First-principles data

Task: estimate the GGA-PBEsol result for the (010) face of Zn2SO (#8) (film thickness 15.6 Å).
Answer: electron affinity 4.38 eV

Q: What does GGA-PBEsol give for the (010) face of LiAgCo2O4 (lithium silver cobalt oxide) (#12) (film thickness 5.7 Å)?
A: The electron affinity is 4.36 eV.

Task: estimate the GGA-PBE result for the (001) surface of SnGeSi (C2/m) (5.3 Å film, hydrogen-capped).
Answer: electron affinity 3.43 eV

Experimentally, CdS (P63mc) has an electron affinity of 4.8 eV (single crystal, photoemission).
Task: estimate the HSE06@PBE result for the (110) face of zinc-blende CdS (film thickness 10.5 Å).
Answer: electron affinity 4.26 eV